DFT results

Calculations on the transition state of the gas-phase ligand exchange Co(tmeda)Cl2 + Si2H6 → CoH(tmeda)Cl + SiH3SiH2Cl (quartet path; tmeda: tetramethylethylenediamine) with ωB97X-D3(BJ) yield a length of the forming Si–Cl bond of 2.26 angstrom and a Mayer bond order between the bond-forming Si and Cl atoms of 0.74.

With DD-PBE0, we obtain for nitrogen incorporated in place of oxygen in an amorphous oxide of In, Ga and Zn in the atomic ratio 1:4:1 (at an O site with original Ga–O bond lengths of 1.83, 1.92 and 2.15 Å) (remark: a learned potential made the glass; not checked against measurements, and a related check on crystals missed; a single hole may be bound too weakly; one site in one model; includes a lasting rearrangement of the glass) a transition level ε(0/+) measured down from the CBM of 1.37 eV and a transition level ε(0/+) measured from the VBM of 2.76 eV.

Calculations on an O atom (bonded to 1 In and 2 Zn; 3.78 Å from the defect) at interstitial H (charge -1; as a hydroxyl; nearest metals Ga at 2.4 Å, In at 2.7 Å, Ga at 2.7 Å, In at 2.9 Å and Ga at 3.2 Å) in amorphous InGaZnO4 (cooled at 3 K/ps) with r2SCAN meta-GGA (remark: such values missed their lab check; a learned potential made the glass; it may ionize in a larger cell; metals trap two of the electrons, and in HSE06 such forms are almost never as stable as charge +1) yield a C_Q (e²qQ/h) of ¹⁷O of 4.64 MHz and an electric field gradient asymmetry parameter of 0.55.

Calculations on a bilayer of WSSe (S-W-Se from the bottom) on MoSSe (Se-Mo-S from the bottom) in AbA CbC stacking (registry given bottom first, anions in caps, strained to a shared lattice constant a) with HSE06 on r2SCAN+rVV10 geometries (remark: not checked against measurements) yield an energy of the valence band top at the Gamma point measured from the vacuum level above of -5.026 eV, a projected weight of the highest-energy valence band state on layer 1 from the bottom of 42 %, a projected weight of the highest-energy valence band state on layer 2 from the bottom of 58 %, a conduction band edge at K with respect to the vacuum level above the slab of -3.646 eV, a projected weight of the lowest-energy conduction band state on layer 1 from the bottom of 100 % and a projected weight of the lowest-energy conduction band state on layer 2 from the bottom of 0.00 %.

Calculations on the surface step MoCl4* + SiH3* → MoCl3* + SiH3Cl* on the silicon-terminated (112) face of tetragonal MoSi2 with harmonic transition-state theory on RPBE//rev-vdW-DF2 (remark: further bonds break past the saddle) yield a log10(k_f/s⁻¹) at 200 °C, per site at unit coverages of 1.6, a log10(k_f/s⁻¹) at 300 °C, per site at unit coverages of 3.2, a log10(k_f/s⁻¹) at 400 °C, per site at unit coverages of 4.4 and a log₁₀(k_−1/s⁻¹), reverse step, per site with θ = 1 for each reacting adsorbate, T = 300 °C of -6.2.

Calculations on Rh(701) [Fm-3m, no. 225] (off-cut from (100), not reconstructed) with RPBE on rescaled PBEsol geometries (remark: not checked against measurements) yield a γ_surf of 2.24 J m⁻².

With transition-state theory on r2SCAN+rVV10, we obtain for an individual iridium atom adsorbed on the (100) surface of copper under an equibiaxial compressive strain of 3% (remark: not checked against measurements) an adatom hop rate per path along the easy diffusion direction at 25 °C of 2.7e-05 s⁻¹, an adatom hop rate per path along the easy diffusion direction at 100 °C of 0.071 s⁻¹, an adatom hop rate per path along the easy diffusion direction at 250 °C of 570 s⁻¹ and an adatom hop rate per path along the easy diffusion direction at 400 °C of 83000 s⁻¹.

Calculations on one impact of a neutral 35 eV Ar atom on clean W(110) (incident along the normal, on a line that passes 0.87 Å from W at the top and 0.84 Å from W 2.1 Å below the top, slab at 0 K) with r2SCAN molecular dynamics (remark: not checked against measurements; one trajectory, not a mean) yield a substrate broken-bond count (final state) of 0.00.

Calculations on RuAl [Pm-3m, no. 221] (pulled along [100] under a steady isostatic pressure of 4 GPa, otherwise free to deform, stress and strain zeroed after pressurization) with r2SCAN meta-GGA yield a σ_true at 1% tensile strain of 2.49 GPa, a σ_true at 2.5% tensile strain of 6.02 GPa, a σ_true at 5% tensile strain of 11.4 GPa, a σ_true at 7.5% tensile strain of 16.2 GPa, a σ_true at 10% tensile strain of 20.4 GPa and a σ_true at 12.5% tensile strain of 24.0 GPa.

With RPBE//rev-vdW-DF2, we obtain for the elementary step SiCl2I2* → SiCl2I* + I* at the Co/Si-terminated (100) surface of CoSi a transition-state energy relative to the gas-phase reactant of -0.07 eV.

With B2GP-PLYP-D3(BJ)//ωB97X-D3(BJ), we obtain for the gas-phase bond fission of C5F12 yielding CF3CFCF2CF2CF3 + F (parent molecule: perfluoropentane) (remark: not checked against measurements) an energy required to break the bond at T = 0 K of 4.80 eV.

Calculations on the reaction MoCp2H2 → MoH(C5H5)2* + H* (MoCp2H2 = bis(cyclopentadienyl)dihydridomolybdenum) at a full inhibitor layer of butanethiol (bound by BuSH → C4H9S* + ½ H2; 5.9 per nm²) on clean Mo(110) (1.54 nm² periodic slab model) with r2SCAN+rVV10 (remark: not checked against measurements; the inhibitors move aside, over an unknown barrier; the top may be a constrained point on the way into the layer) yield an apparent activation energy relative to the separated reactants of 3.26 eV and an E_TS(inhibited) − E_TS(uninhibited), each at its best site of 6.53 eV.

Calculations on N_i–N_i in 4H-SiC [P63mc, no. 186] (4H polytype, charge 0, on the C site with 4 Si at 1.89 Å, atom: Si with 2 N at 1.65 to 1.70 Å and 2 C at 1.79 to 1.82 Å, 1.7 Å from the defect) with r2SCAN ΔSCF (remark: such values missed their lab check; the frozen core may make Si's shifts 10 to 20% too large) yield a ΔE_B(Si 2p) relative to the same site in the perfect lattice of -0.23 eV, a Si 2p core-level binding energy shift relative to the average over Si sites in the perfect crystal of -0.21 eV, an initial-state term of ΔE_B(Si 2p) (defective minus perfect crystal, same site) of -0.43 eV and a final-state contribution to the Si 2p core-level shift relative to the same site in the perfect crystal of 0.20 eV.

With r2SCAN with spin–orbit coupling, we obtain for rock-salt ZrN (remark: not checked against measurements; the phonons aren't converged) a λ_e-ph of 0.843, a transport electron-phonon coupling constant λ_tr of 1.14 and a logarithmic mean phonon energy, ω_log of 29.2 meV. In the lab, ZrN (Fm-3m) shows an electron–phonon coupling constant of 0.627 (by McMillan's formula from the critical temperature).

Calculations on a surface O atom (bonded to 4 Hf; 2.9 Å below the surface's top heavy atom; one of 8 alike) of aminated monoclinic HfO2(001) with 3.8 × 10¹⁴ cm⁻² bridging NH2 and 3.8 × 10¹⁴ cm⁻² bridging OH with PBEsol ΔSCF on r2SCAN+rVV10 geometries (remark: its lab check passed, but had no case like this; the surface is metastable, as it has a lower form) yield an O 1s binding energy (referenced to the vacuum level, calibrated to one measured line) of 535.16 eV and an O 1s binding energy shift relative to the substrate peak of 0.34 eV.

Calculations on the reaction CH3O* → CH3* + O* on Si-terminated MnP-type RhSi(011) (axes b < a < c) with optB88-vdW//rev-vdW-DF2 (remark: the same calculation in rev-vdW-DF2 missed its lab check) yield a barrier height from the adsorbed reactant to the transition state of 2.25 eV.

Calculations on Ti_i in polar orthorhombic ZrO2 with HSE06 hybrid DFT (remark: a lower state may be missing; less sure for a partly filled d or f shell; the host's gap may be too narrow; this method missed its lab check) yield a transition level ε(3+/4+) measured from the VBM of 2.77 eV, a transition level ε(3+/4+) measured down from the CBM of 2.76 eV, a transition level ε(2+/3+) measured from the VBM of 3.48 eV and a transition level ε(2+/3+) measured down from the CBM of 2.05 eV.

Calculations on the fcc Ir(111)/hcp Ti(0001) (7 atomic layers)/fcc Ir(111) stack (layers given from bottom to top, coincidence supercell of 16:13:16 surface cells, strain ≤ 1.8%, close-packed directions rotated by 14° then 14° from one crystal to the next, leads in twin orientation) with PBEsol + Landauer transport (remark: the same calculation in r2SCAN missed its lab check on sharp joins of pure metals; an idealized interface) yield a resistance-area product of 3.62 fΩ m², a mean electron reflection probability of 87.4 % and a Landauer conductance per unit cross-sectional area of 0.2412 ×10¹⁵ S/m².

Calculations on the reaction ZnCl* → Zn* + Cl* on Ni(111) with harmonic transition-state theory on RPBE//rev-vdW-DF2 yield a base-10 logarithm of the forward reaction rate constant in s⁻¹ at 200 °C of 6.1, a base-10 logarithm of the forward reaction rate constant in s⁻¹ at 300 °C of 7.1, a base-10 logarithm of the forward reaction rate constant in s⁻¹ at 400 °C of 7.8 and a log₁₀(k_−1/s⁻¹), reverse step, per site with θ = 1 for each reacting adsorbate, T = 300 °C of 10.2.

With r2SCAN meta-GGA, we obtain for N on O's site in amorphous In-Ga-Zn oxide (In:Ga:Zn = 4:1:1) (charge 0, with N bonded to In at 2.16 Å, In at 2.18 Å, In at 2.27 Å, In at 2.48 Å) (remark: a learned potential made the glass) a Bader charge q_Bader of that N of -1.20 e.

With r2SCAN-D4/SMD//B3LYP-D4, we obtain for aqueous Si-F bond hydrolysis in the halogen-etched Si model cluster Si(SiH3)3-F (microsolvated by 6 additional waters, in pure water, associative channel) (remark: this method missed its lab check; the change with temperature is unreliable) a log10 k (Eyring, per bond, k in s⁻¹, 80 °C, pure water) of 3.8 and a log10 k (Eyring, per bond, k in s⁻¹, 160 °C, pure water) of 3.7.

With DD-PBE0, we obtain for nitrogen incorporated in place of oxygen in an amorphous oxide of In, Ga and Zn in the atomic ratio 2:1:3 (at an O site with original Zn–O bonds of 1.98 and 2.02 Å and In–O bonds of 2.07 and 2.23 Å) (remark: a learned potential made the glass; not checked against measurements, and a related check on crystals missed; a single hole may be bound too weakly; one site in one model) a transition level ε(0/+) measured down from the CBM of 1.28 eV, a transition level ε(−/0) measured down from the CBM of 1.32 eV, a transition level ε(0/+) measured from the VBM of 1.78 eV and a transition level ε(−/0) measured from the VBM of 1.74 eV.

With PBE0-D3(BJ)/SMD//B3LYP-D4, we obtain for the aqueous cleavage of the Si-Si bond of Si(OH)-Si at a corner of a ten-atom cage cut from silicon and capped with H, as on a (111) face (a cluster model of silicon) by water (microsolvated by 3 additional waters, in pure water, associative channel) (remark: this method missed its lab check; the vibrations don't confirm a saddle) a ΔG_TS1 referenced to the separate reactants (Si–O bond making and H transfer, T = 25 °C) of 92.3 kJ/mol.

With r2SCAN meta-GGA, we obtain for a Ti atom (bonded to 6 N at 2.11 to 2.17 Å; 4.3 Å into the electrode from the electrode's outer plane) in a stack of monoclinic ZrO2(010) sandwiched between TiN(001) electrodes with an excess of 5.5 O atoms/nm² (remark: one small model of the interface) a ground-state atoms-in-molecules (AIM) charge on Ti of 1.81 e.

Calculations on a surface Ru atom (bonded to 9 Ru, and to C of the adsorbate; 0.1 Å above the adsorbate-free surface's top heavy atom; one of 2 alike) beside intact adsorbed CF2 on clean Ru(0001) (areal coverage of 0.99 per square nanometer) with r2SCAN+rVV10 yield a shortest Ru–Ru bond of 2.63 angstrom, a longest Ru–Ru bond of 2.75 angstrom and a bond length between surface Ru and adsorbate C of 2.06 angstrom.

With PBEsol on HSE06 geometries, we obtain for Y_Si in beta-Si3N4 [P63/m, no. 176] (charge -2, spin 1/2, about Cs symmetry, nucleus: Si with 4 N at 1.65 to 1.81 Å, 2.9 Å from the atom with the most spin, mean of 2 alike) (remark: this charge is never the stable one) a N↑ − N↓ in the atom's Voronoi cell of 0.144 electrons.

With r2SCAN+rVV10//rev-vdW-DF2, we obtain for Al-terminated γ-TiAl(110) bearing a CO adlayer (periodic surface cell of 1.37 square nanometres) (remark: not checked against measurements; the slab's lower magnetic state isn't used) a mean adsorption energy per adsorbate at 0.7 per nm² (negative values mean binding) of -1.69 eV, a mean adsorption energy per adsorbate at 2.9 per nm² (negative values mean binding) of -1.76 eV, a mean adsorption energy per adsorbate at 4.4 per nm² (negative values mean binding) of -1.54 eV, a mean adsorption energy per adsorbate at 5.8 per nm² (negative values mean binding) of -1.47 eV, a mean adsorption energy per adsorbate at 7.3 per nm² (negative values mean binding) of -1.36 eV and a mean adsorption energy per adsorbate at 8.8 per nm² (negative values mean binding) of -1.29 eV.

Calculations on single Mg atom on freestanding graphene with an alternating N/O-substituted divacancy of 4 rim atoms with RPBE on r2SCAN+rVV10 geometries (remark: the same calculation in r2SCAN+rVV10 missed its lab check) yield an E_bind at the most favourable binding site, free-atom reference, positive when bound of 2.15 eV and an energy of the most strongly bound site measured from the adatom state on the pristine sheet of -2.20 eV.

With r2SCAN meta-GGA, we obtain for a Zn atom (neighbours O at 2.02, 2.03, 2.03 and 2.07 Å; nearest metal Zn at 2.88 Å; 1.96 Å from the defect) at an O vacancy (charge +1; the missing O was bonded to 1 Ga and 2 Zn; nearest metals Ga at 1.8 Å, Zn at 2.0 Å, Zn at 2.3 Å, Zn at 3.1 Å and Zn at 3.1 Å) in amorphous multicomponent oxide with In, Ga and Zn cations in a mole ratio of 1:1:4 (remark: a learned potential made the glass; this form is never the stable one in HSE06) a l = 0 component of the spin population in the atom's PAW augmentation sphere of 0.005 electrons, a p component of the local spin magnetization in the PAW sphere of 0.009 electrons and a d contribution to the atomic spin moment inside the PAW sphere of 0.014 electrons.

With HSE06 at r2SCAN's lattice, we obtain for C_Si–Va_O in low quartz (SiO2) (charge -2, C1 symmetry, local vibrational mode: the only one, mostly of atoms other than the defect's C, in a phonon gap) (remark: its lab check passed, but had no case like this; the structure may be metastable in r2SCAN) a harm. freq. of 985 cm⁻¹.

Calculations on diffusion of the Al self-interstitial along the metastable form of the coincidence interface of Al3Sc(111) with N-terminated wurtzite AlN(000-1) (matched at 4:13 surface cells, rotated by 13.9°, AlN strained by 3.2% and 3.2%) with DFT (PBEsol) (remark: the same calculation in r2SCAN missed its lab check; an idealized interface; may depend on the cell's width; the clean interface may be only metastable) yield a migration barrier E_m, [10-1] direction of 1.65 eV, a migration barrier E_m, [-12-1] direction of 1.65 eV, a minimum migration barrier over directions, relative to the bulk value of 1.61 eV and a migration barrier in the easiest direction minus the bulk's, plus the segregation energy of -1.58 eV.

With transition-state theory on rev-vdW-DF2//r2SCAN+rVV10, we obtain for the reaction Cl* + H* → HCl(g) (recombinative desorption) at neighbouring atoms of two dimers in one row (Ge-Cl and Ge-H) on otherwise H-terminated Ge0.875Sn0.125(001)-(2×1), coherently strained to Ge (−1.9% strain) (2.56 nm² simulation cell) (remark: r2SCAN+rVV10 missed its lab check on barriers; one random arrangement of the alloy; the products lie above the transition state; the saddle may be that of another motion) a log k (base 10, s⁻¹), 300 °C of -0.8, a log k (base 10, s⁻¹), 400 °C of 1.3 and a log k (base 10, s⁻¹), 500 °C of 2.9.